Calculated properties

Formula  Symmetry  System  Method  Theoretical band gap [eV]  measured
trigonal Hg<sub>2</sub>PbSrO<sub>2</sub>S<sub>2</sub>  P3m1, trigonal  -  mBEEF  1.6  -
tetragonal Al<sub>2</sub>GaZn<sub>2</sub>  I4/mmm, tetragonal  -  HISS  0.0  -
orthorhombic GaSc<sub>2</sub>N<sub>3</sub>  Immm, orthorhombic  (001) plane strained biaxially by +2.4%  HSE06  2.0  -
NaNO2  Imm2  -  PBEsol  2.4  optical gap = 3.14 eV (293.15 K, optical absorption edge)